Simulation summary

| Crystal | Symmetry | System | measured | Theory | Volume per atom [Å^3/atom] |
|---|---|---|---|---|---|
| intermetallic NbPd | P4/nmm | - | - | HSE06 hybrid DFT | 16 |
| HgRhF6 (mercury rhodium fluoride) | R-3 | - | - | SevenNet-0 (machine-learned potential) | 15 |
| Hg2Zn2STe3 | Pmmm | - | - | GGA-PBEsol | 24 |
| Hf4VSSe9 | P3m1 | - | - | HSE06+D3(BJ) | 23 |
| intermetallic LaAu2 | Cmmm | - | - | GGA-PBEsol | 23 |
| ordered ZnSe0.8Te0.2 | R3m | - | - | Stillinger-Weber (force field) | 24 |
| intermetallic TiFeCoGa | F-43m | - | - | GGA-PBEsol | 12 |
| intermetallic CoCu5 | C2/m | - | - | GGA-PBEsol | 11 |
| Pt5PbP | P4/mmm | -1.2% biaxial strain in the (110) plane | - | r2SCAN meta-GGA | 16 |
| intermetallic MgMnRhPt | F-43m | - | - | DFT-LDA | 14 |
| Ba2TiSnO6 (barium titanium tin oxide) | Fm-3m | ε_biax = -1.5% in the (001) plane | - | rigid-ion Morse (force field) | 13 |
| NpPd2Ge2 (neptunium palladium germanide) | I4/mmm | - | - | MACE-MPA-0 (machine-learned potential) | 19 |
| intermetallic Fe2Ni3Pd4 | C2/m | - | - | GGA-PBEsol | 13 |
| intermetallic AuAgCu6In4 | P3m1 | - | - | r2SCAN meta-GGA | 16 |
| ordered CoSi0.5Ge0.5 | P21 | - | - | GGA-PBEsol | 11 |
| MoC (molybdenum carbide) | F-43m | - | - | MS2 | 13 |
| Ba7AlBi2O2 | I4/mmm | - | - | r2SCAN meta-GGA | 36 |
| Ruddlesden-Popper Ba2ZrO4 | - | - | volume 17.16 Å³/atom (diffraction) | DFT-LDA | 16 |
| PS3F | Pc | - | - | rev-vdW-DF2 | 23 |
| fcc Ar | - | - | - | r2SCAN+D3(BJ) | 37 |
| Sn2Ge5Te7 | R-3m | +1% [0001] uniaxial strain | - | GGA-PBEsol | 27 |
| Na2SiAsP | Ima2 | - | - | HSE06 hybrid DFT | 23 |
| PbPdSe2O6 | C2/c | - | - | r2SCAN meta-GGA | 16 |
| Pb4H6Cl10Si4 | P-1 | external pressure of 1.5 GPa | - | rVV10 | 22 |